First-principles data

crystal  space group  theory  result  experiment
C6H6ClN  P21/c  r2SCAN+rVV10  minimum C–H interatomic distance 1.08 Å; minimum C–N interatomic distance 1.33 Å; minimum C–Cl interatomic distance 1.82 Å  -
CaInMo2O8  I-4  r2SCAN+U shifted to the HSE06 gap  refractive index perpendicular to the c axis at 589 nm 1.98; refractive index along the c axis at 589 nm 2.71  -
CsNa2Cd2F7  I4/mmm  r2SCAN  energy spacing of the two uppermost valence bands 0.00 eV  -
Fe3V2Sb(PO4)6  R3  r2SCAN+U  occupation n_3d per Fe atom 5.6; Fe 3d-band center vs. VBM (occupied states) -7.51 eV; occupation n_3d per V atom 3.4; V 3d-band center vs. VBM (occupied states) -0.81 eV; occupation n_5s per Sb atom 0.7; Sb 5s-band center vs. VBM (occupied states) -12.45 eV  -
Mn2PdPt  I4/mmm  r2SCAN  largest local spin moment inside an integration sphere 4.08 Bohr magnetons  Mn2PdPt (L1_0 (CuAu-I type), Pt/Pd disordered, P4/mmm): ordered moment 4.093 μB (for Mn, 296 K, neutron powder diffraction)
NaAmBO3  C2/m  r2SCAN  DOS(EF) 0.064 per eV per atom  -
La(SeO3)F  P21/c  r2SCAN  elastic constant C44 18.2 GPa; elastic constant C55 20.9 GPa; elastic constant C66 23.7 GPa; elastic constant C15 -3.2 GPa; elastic constant C25 -11.0 GPa; elastic constant C35 -18.4 GPa  -
CsNaAgF6  C2  r2SCAN shifted to the HSE06 gap  n∞ 1.63; ε∞ 2.64; index of refraction at 589 nm 1.73; static electronic birefringence 0.051; optical anisotropy Δn (589 nm) 0.112; photon energy hν at the 1 per micron onset of direct absorption 2.24 eV  -
Ag2MoO5  C2/c  r2SCAN  magnetic moment 0.00 μB/atom  -
Ba2PaN3  C2/m  r2SCAN  average atomic basin volume of barium from Bader analysis 24.7 Å³; average atomic basin volume of protactinium from Bader analysis 17.5 Å³; average atomic basin volume of nitrogen from Bader analysis 16.6 Å³  -
RbLi2PbF5  P4/mmm  r2SCAN  electric field gradient Vzz at Rb 3.56 ×10²¹ V/m²; ηQ(Rb) 0.00; Rb NQCC (absolute value) 11.5 MHz; frequency of the uppermost Rb NQR line 5.75 MHz; electric field gradient Vzz at Li 0.00 ×10²¹ V/m²; electric field gradient Vzz at Pb -3.65 ×10²¹ V/m²  -
TbTiSi  P4/nmm  r2SCAN  cell volume per atom 20.8 Å³ per atom  volume 20.44 Å³/atom (diffraction)
HfNi2Ir  P4/mmm  r2SCAN  bulk modulus B0 223 GPa  -
Cs3As2Br6Cl3  P-3m1  r2SCAN+rVV10 shifted to the HSE06 gap  n∞ 2.16; ε∞ 4.66; index of refraction at 589 nm 2.33; static electronic birefringence 0.019; optical anisotropy Δn (589 nm) 0.015; photon energy hν at the 1 per micron onset of direct absorption 2.76 eV  -
CrNb2O6  C2/c  r2SCAN+U  electric field gradient Vzz at Cr 4.50 ×10²¹ V/m²; ηQ(Cr) 0.26; Cr NQCC (absolute value) 16.3 MHz; frequency of the uppermost Cr NQR line 8.25 MHz; electric field gradient Vzz at Nb 4.40 ×10²¹ V/m²; ηQ(Nb) 0.68  -
K2Li2NpSe4  C2/m  r2SCAN+rVV10  average QTAIM charge of K 0.81 e; average QTAIM charge of Li 0.87 e; average QTAIM charge of Np 1.90 e; average QTAIM charge of Se -1.32 e  -
InNb6Te8  P-6  r2SCAN  optical reflectivity R at 450 nm 43 %; optical reflectivity R at 550 nm 45 %; optical reflectivity R at 633 nm 47 %; optical reflectivity R at 650 nm 47 %  -
Na2BiSbO4  C2  r2SCAN  density-of-states mass of conduction electrons 0.44 m0; effective DOS Nc (T = 300 K) 7.4e+18 cm^-3; ΔE to next CB 1.64 eV; hole effective mass 1.1 m0; mdh* 1.6 m0; effective density of states in the valence band at 300 K 4.9e+19 cm^-3  -
Ti4CoNiAs2  Pm  r2SCAN  minimum Ni–As interatomic distance 2.35 Å; minimum Co–As interatomic distance 2.39 Å; minimum Ti–Co interatomic distance 2.40 Å; minimum Ti–Ni interatomic distance 2.51 Å  -
Sr2BN2Br  R-3m  r2SCAN  conduction-band effective mass parallel to the ab plane 0.38 m0; electron effective mass along [001] 0.46 m0  -
PtCu4Zn5  P4/mmm  r2SCAN  hyperbolic spectral bandwidth Δ(ħω) 0.00 eV; mean imaginary part of the interband dielectric function from 800 to 2500 nm 26  -
Y4P3Se  I4/mmm  r2SCAN  bulk resistivity times mean free path along the axis where the product is largest 29.2 ×10⁻¹⁶ Ω m²  -
Ba2Mn(BO3)2  R-3m  r2SCAN+U  effective mass of holes in the a–b plane 1.7 m0; hole effective mass along the c axis 3.3 m0  -
MgPd2Si  Cmcm  r2SCAN  Pd NQCC (absolute value) 63.6 MHz; frequency of the uppermost Pd NQR line 19.0 MHz; electric field gradient Vzz at Si -2.52 ×10²¹ V/m²; ηQ(Si) 0.73  -
C12H24B2F8GdNa5O21  R32  r2SCAN+rVV10  average QTAIM charge of F -0.87 e  -
CaCu2Zn3  P6/mmm  r2SCAN  L* value 89; CIELAB a* -5; b* 22; metric chroma C*ab 23  -
Tl2BeBr4  P21/m  r2SCAN+rVV10  effective electron mass in the b direction 0.41 m0; electron mass 12° off the [10−1] direction 0.45 m0; electron mass 7° off the [101] direction 0.62 m0  -
PuPd2Si2  I4/mmm  r2SCAN  occupation n_6d per Pu atom 2.5; plutonium 6d band centre (filled states only, Fermi level at zero) -3.21 eV; occupation n_5f per Pu atom 5.3; plutonium 5f band centre (filled states only, Fermi level at zero) -1.13 eV; occupation n_4d per Pd atom 9.2; palladium 4d band centre (filled states only, Fermi level at zero) -3.81 eV  -
DyCr4Al8  I4/mmm  r2SCAN  cell volume per atom 16.2 Å³ per atom  -
Fe3O2(BO3)  P2/m  r2SCAN+U shifted to the HSE06 gap  theoretical energy difference ΔE (absorption onset minus band gap) 0.04 eV; photon energy hν at the 10 per micron onset of direct absorption 1.17 eV; linear absorption coefficient (direct transitions, 589 nm) 1.2 per μm; theoretical maximum power conversion efficiency of a 0.5 μm thick solar cell from direct absorption 27.7 %  -
Na2TbScSe4  P2/m  r2SCAN  heat of formation -1.91 eV/atom  -
SrAgIn11  C2/m  r2SCAN  4d-projected local density of states at the Fermi level per eV per strontium atom 0.30; 4d-projected local density of states at the Fermi level per eV per silver atom 0.049; 5s-projected local density of states at the Fermi level per eV per indium atom 0.11; 5p-projected local density of states at the Fermi level per eV per indium atom 0.27  -